{"compound": "rutile-type ZrO₂", "system": "(001) biaxial strain, ε = +3%", "method": "WC", "calculated smallest direct gap [eV]": 3.484, "lab value": "unstrained ZrO2 (monoclinic, P21/c): smallest direct gap = 5.3 eV (electron energy loss spectroscopy)"}
{"compound": "CsRbCaI4", "space_group": "I4mm", "method": "HSE06", "calculated smallest direct gap [eV]": 4.820}
{"compound": "Sn₂HfS₂Se₄", "space_group": "P3m1", "method": "HSE06+D3(BJ)", "calculated smallest direct gap [eV]": 1.626, "hole mass (harmonic mean over directions) [m_e]": 0.602}
{"compound": "Cd₃S₂Se", "space_group": "Immm", "method": "MS-B86bl", "remark": "doubtful: the gap is so narrow that the bands may be crossed or inverted", "calculated smallest direct gap [eV]": 0.081}
{"compound": "Sn₃Ge₂Si₇", "space_group": "Cm", "method": "r²SCAN", "remark": "doubtful: the gap is so narrow that the bands may be crossed or inverted", "calculated smallest direct gap [eV]": 0.183}
{"compound": "In4BNP4", "space_group": "R3m", "system": "on the lattice of Ga4BNP4", "method": "HSE06", "remark": "doubtful", "calculated smallest direct gap [eV]": 0.222}
{"compound": "Li₂MgZnH₆", "space_group": "R3", "method": "r2SCANh", "calculated smallest direct gap [eV]": 3.826}
{"compound": "LuAt₃", "space_group": "Cmcm", "method": "DD-r2SCANH", "calculated smallest direct gap [eV]": 3.196}